formula, symmetry, system, observed, method, remark, result
tetragonal TaSbS5, No. 107, -, -, SevenNet-l3i5 (machine-learned potential), -, cell volume per atom 37.8 Å^3/atom
GeSi5, Imm2, +1% uniaxial strain along [001], -, Tersoff (force field), without LO-TO splitting, highest optical phonon frequency at Γ 529 cm-1
Ba3ZrPb2O9, P4/mmm, -, -, MACE-MPA-0 (machine-learned potential), -, Voigt–Reuss–Hill shear modulus 61.49 GPa; modulus of elasticity (Hill average) 156.1 GPa; Hill-averaged Poisson ratio 0.270; longitudinal wave velocity of the polycrystalline aggregate 5.169 km/s; S-wave velocity of the polycrystalline material 2.903 km/s; Debye temperature ΘD from the average sound velocity 380.8 K
BiSbSeTe2, -, "freestanding sheet, +1.6% uniaxial strain in its plane, at right angles to a shortest lattice vector", -, DFT-PBE, -, electron effective mass m* 0.10 mₑ
monoclinic Ni4SiGe3, No. 6, -2.4% biaxial strain in the (100) plane, -, DFT-PBEsol, -, unit-cell parameter a 5.408 Å; unit cell dimension b 3.350 Å; c-axis length 5.538 Å; D_calc 7.956 g/cc; ⟨dNN⟩ 2.307 Å; minimum first-shell distance around Si 2.257 Å
Li3Ag3Sn2, Pmm2, -, -, DFT-PBEsol, -, unit-cell parameter a 4.696 Å; unit cell dimension b 5.967 Å; c-axis length 4.956 Å; D_calc 6.958 g/cc; ⟨dNN⟩ 2.840 Å; minimum first-shell distance around Li 2.810 Å
hexagonal indium tungsten nitride InWN2, No. 194, -, -, DFT (LDA), doubtful, DOS within ~0.4 eV of EF 0.423 states/eV per atom
NaOH, Pbcm, -, NaOH (P21/m): volume 10.98 Å³/atom (diffraction), DFT-PBE, -, cell volume per atom 10.1 Å^3/atom